First-principles data

Q: What does r2SCAN+rVV10 give for the (112) face of tetragonal lead(II) squarate (PbC4O4) (space group I4/mcm)?
A: The surface energy γ is 0.50 J/m2.

Q: What does r2SCAN+rVV10 give for the (112) face of tetragonal ErUPt6 (space group P4/mmm)?
A: The surface energy γ is 2.02 J/m2.

Task: estimate the r2SCAN, with HSE06's ε∞ result for monoclinic LiLa2RuO6 (space group P2_1/c).
Answer: total (electronic + ionic) dielectric constant 25.0

Task: estimate the r2SCAN, with independent particles result for tetragonal BaAu3Ga4 (space group P4/mmm).
Answer: imaginary refractive index k of the film at 193 nm 1.63, optical constant n of the film at a wavelength of 193 nm 1.05 and absorber thickness for OD = 3 at λ = 193 nm 69 nm

Task: estimate the DFT-r2SCAN result for the (101) face of tetragonal Y4Pd3Al16 (space group P4/mmm).
Answer: work function φ 4.15 eV

Q: What does Meep, on r2SCAN with the gap of HSE06 give for monoclinic neodymium(III) sulfate (Nd2(SO4)3) (space group C2/c)?
A: The wire-grid extinction ratio (ER) at λ = 193 nm is 0.0 dB and the wire grid polarizer transmission (193 nm) is 96 %.

Task: estimate the DFT-r2SCAN result for the (110) surface of Y5AuTe4 (space group I4/m).
Answer: work function φ 3.25 eV

Task: estimate the DFT (LDA) result for rhombohedral InSnTe2 (space group R-3m).
Answer: net spin moment 0.00 μB per atom

Task: estimate the r2SCAN+U result for MgTi2O4 (space group Cc) (remark: the magnetic order is undecided).
Answer: site magnetic moment (max.) 0.71 μB, saturation magnetization 0.32 T and magnetic energy difference ΔE = E_other − EFM (lowest-energy other order) 0.0 meV per magnetic atom

Task: estimate the DFT-r2SCAN result for Cs3Nd(PO4)2 (space group P-3m1).
Answer: ΔEf -2.76 eV/atom

Task: estimate the DFT-r2SCAN result for Co3GaGe2 (space group P6/mmm).
Answer: shear modulus G 90 GPa and Young's modulus (Y) 224 GPa

Q: What does DFT-HSE06 give for tetragonal ZnBeTe2 (space group I-42d)?
A: The net spin moment is 0.00 μB per atom.

Q: What does DFT-r2SCAN give for monoclinic Y3NiSn3 (space group C2/m)?
A: The density ρ is 6.60 g/cm^3, the signed distance to the hull of all other phases (positive above) is 15 meV atom⁻¹, the E_coh is 4.59 eV/atom and the DOS(EF) is 0.50 per eV per atom.

Task: estimate the DFT-r2SCAN result for the (001) surface of Mn3Co3Ga2 (space group Pmmm).
Answer: surface energy γ 1.76 J/m2

Q: What does optB86b-vdW give for 4H-tin(IV) sulfide (space group P6_3mc)?
A: The calculated smallest valence-to-conduction band separation at the same k-point is 1.38 eV.
As measured, SnS2 (P-3m1) has a smallest direct gap of 2.88 eV (optical measurement).

Task: estimate the DFT-r2SCAN result for monoclinic Sc2GeO5 (space group P2_1/c).
Answer: ΔEf -3.07 eV/atom

Q: What does DFT-r2SCAN give for the (112) face of tetragonal Ag6Zn7 (space group I4/mmm)?
A: The surface energy γ is 0.98 J/m2.

Task: estimate the PBEsol with the coupling to phonons result for tetragonal CuAl5 (space group P4/mmm).
Answer: Sommerfeld coefficient 7.63 mJ/(mol K²)

Q: What does DFT-HSE06 give for monoclinic LaCO (space group C2/m)?
A: The net spin moment is 0.00 μB per atom.

Q: What does r2SCAN+U give for tetragonal MgGaVO4 (space group P4_122)?
A: The shear modulus G is 95 GPa and the Young's modulus (Y) is 244 GPa.

Q: What does Boltzmann equation in r2SCAN+rVV10, with Hg's mass set to 112.4 give for orthorhombic MgHgSe2 (space group Pmn2_1) (temperature: 300, mass of: Hg, mass: 112.4)?
A: The share of κ_lat due to interband phonon tunnelling at 300 K (r2SCAN, Boltzmann equation, mass substitution on one element) is 13.05 %, the Γ_4ph/Γ_total of heat-carrying phonons at 300 K (r2SCAN, BTE, mass of one element changed) is 35.8 %, the phonon mean free path at 50% cumulative lattice thermal conductivity at 300 K (BTE, r2SCAN, one element's mass changed) is 7.3 nm, the lattice thermal conductivity along the a axis at 300 K from the Boltzmann transport equation in r2SCAN with the atomic mass of one element changed is 1.27 W m⁻¹ K⁻¹, the κl,b (300 K, BTE, r2SCAN, mass substitution on one element) is 0.65 W m⁻¹ K⁻¹ and the lattice thermal conductivity along the c axis at 300 K (BTE, r2SCAN, one element's mass modified) is 0.88 W m⁻¹ K⁻¹.

Q: What does DFT-r2SCAN give for the (001) face of triclinic Cu2CdZn3Ga2S8 (space group P1)?
A: The surface energy γ is 0.48 J/m2.

Task: estimate the DFT-HSE06 result for Ca2AsBr (space group R-3m).
Answer: calculated smallest valence-to-conduction band separation at the same k-point 2.26 eV

Task: estimate the Boltzmann equation in r2SCAN+U, with Ca's mass set to 160 result for Ca2Mn3O8 (space group C2/m) (temperature: 300, mass of: Ca, mass: 160.0) (remark: without scattering by spins).
Answer: b-axis lattice thermal conductivity κl at T = 300 K from Boltzmann transport theory in r2SCAN+U, with one element assigned a different mass 11.33 W m⁻¹ K⁻¹ and c-axis lattice thermal conductivity at 300 K from the Boltzmann transport equation in r2SCAN+U with the atomic mass of one element modified 13.68 W m⁻¹ K⁻¹